Computed values

We ran HSE06 on AlZnPdRh (P4mm) (+1.5% strain applied along the [110] axis) and found that its volume per atom is 13.7 Å3/atom. When AlZnNi (Pmmm) is calculated with HSE06, the volume per atom is 14.9 Å3/atom. We ran HSE06 on Ga2Al3O8 (C2/m) (+1% biaxial strain in the (010) plane) and found that its volume per atom is 9.8 Å3/atom. When Cd5Mg2S7 (R3m) is calculated with r2SCAN+rVV10+SOC, the volume per atom is 24.3 Å3/atom. When ZrSn2Se6 (R-3) is calculated with SCAN+rVV10, the volume per atom is 26.6 Å3/atom. We ran MACE-MPA-0 (machine-learned potential) on In2CrY6N3 (C2/m) and found that its volume per atom is 20.7 Å3/atom. When InNi2PdSb (P3m1) (pressurized to 5 GPa) is calculated with mBEEF, the volume per atom is 15.5 Å3/atom. When In2Cu8PdNi (Immm) is calculated with PBEsol, the volume per atom is 13.1 Å3/atom. When Ca2IrRhAg (Cm) is calculated with MACE-MPA-0 (machine-learned potential), the volume per atom is 21.8 Å3/atom. When NdInOSe2 (P4/nmm) (at 4.5 GPa) is calculated with BEEF-vdW, the volume per atom is 21.5 Å3/atom. We ran SCAN+rVV10 on Al2SeSBr2 (P-1) and found that its volume per atom is 27.0 Å3/atom. When Pt2ZrS2Se4 (Cm) is calculated with PET-OMAD-S+D3(BJ) (machine-learned potential), the volume per atom is 19.2 Å3/atom. We ran PBEsol on Ba3BPO3 (P6_3/mmc) and found that its volume per atom is 21.6 Å3/atom. In experiments on it, the volume is 22.13 Å³/atom (diffraction). When Al3Ga3P2Sb4 (P3m1) is calculated with GAM, the volume per atom is 27.4 Å3/atom. When Ga3ZrHf2 (Cmmm) (under biaxial strain of +2.25% in the (001) plane) is calculated with r2SCAN+SOC, the volume per atom is 18.7 Å3/atom. We ran HSE06 on GaInMo2O6 (Pm) and found that its volume per atom is 13.2 Å3/atom. We ran PBEsol on AgCo2Sc (P4/mmm) and found that its volume per atom is 13.8 Å3/atom. When AgInSn (Ima2) is calculated with PBEsol, the volume per atom is 22.3 Å3/atom. We ran vdW-DF2 on Rh3Ti5 (P4/mmm) and found that its volume per atom is 16.2 Å3/atom. When rock-salt HfN is calculated with HISS+SOC, the volume per atom is 11.5 Å3/atom. In experiments on it, the volume is 11.53 Å³/atom (diffraction). We ran r2SCAN+rVV10 on PbSiTe3 (P-31m) and found that its volume per atom is 32.3 Å3/atom. When CaPtP (I41md) is calculated with HSE06, the volume per atom is 19.5 Å3/atom. We ran PBEsol on NiIrW6 (Pm-3) and found that its volume per atom is 15.0 Å3/atom. When IBr3 (P-1) (pressurized to 3 GPa) is calculated with LDA, the volume per atom is 27.5 Å3/atom. When Co6N (P-31m) is calculated with PBEsol, the volume per atom is 9.8 Å3/atom. When CrTa3 (Immm) is calculated with HSE06, the volume per atom is 16.5 Å3/atom. We ran PET-OMAD-S (machine-learned potential) on Sr3Ba3S2Se4 (C2) and found that its volume per atom is 31.4 Å3/atom. We ran PBEsol on PtIr (Pmma) and found that its volume per atom is 14.6 Å3/atom. We ran HSE06 on Ga2Cu2Se2TeS (C2) and found that its volume per atom is 22.6 Å3/atom. When K3CsH4O4 (P1) is calculated with PBEsol (remark: doubtful: it relaxed to a cell whose proportions differ from the given one's by over 8%), the volume per atom is 14.5 Å3/atom. We ran r2SCAN on AlB4As5 (R3m) and found that its volume per atom is 15.4 Å3/atom. We ran B1WC on cubic CaSiO3 perovskite (Pm-3m) (under biaxial strain of +3% in the (110) plane) and found that its volume per atom is 9.4 Å3/atom. In experiments on unstrained CaSiO3 (P-1), the volume is 13.23 Å³/atom (diffraction).